Calculated properties

Within LDA, stannite-type Cu<sub>2</sub>Se<sub>4</sub>SnZn is found to have a volume of 22.3 Å³/atom. In experiments on Cu2Se4SnZn (I-42m), the volume is 22.93 Å³/atom (diffraction).
AgCuGa<sub>2</sub>Se<sub>4</sub> (#82) (-2.25% axial strain in the [110] direction) was studied in MACE-MPA-0 (machine-learned potential), where its volume equals 24.0 Å³/atom.
CoFeNiPt (#47) ((001) in-plane biaxial strain of -1.6%) was studied in EAM (force field), where its volume equals 11.6 Å³/atom.
Within r²SCAN, LiNiGa2 (Fm-3m) is found to have a volume of 12.5 Å³/atom.